First-principles data

At the r²SCAN level, fergusonite LaNbO4 (+1.2% (001) biaxial strain) shows a lattice constant a of 7.498 Å, a lattice constant b of 11.71 Å, a lattice constant c of 5.301 Å, a density of 5.779 g/cm³, a mean distance to the nearest neighbour of 1.971 Å and a shortest distance from Nb to its first shell of neighbours of 1.855 Å. In the lab, LaNbO4 (monoclinic fergusonite, C2/c) shows a = 5.558, b = 11.529, c = 5.201 Å (300 K, I2/a setting, powder XRD, on the paper's own axes). In the lab, unstrained LaNbO4 (monoclinic, C2/c) shows a density of 5.906 g/cm³ (powder, X-ray density, XRD unit cell).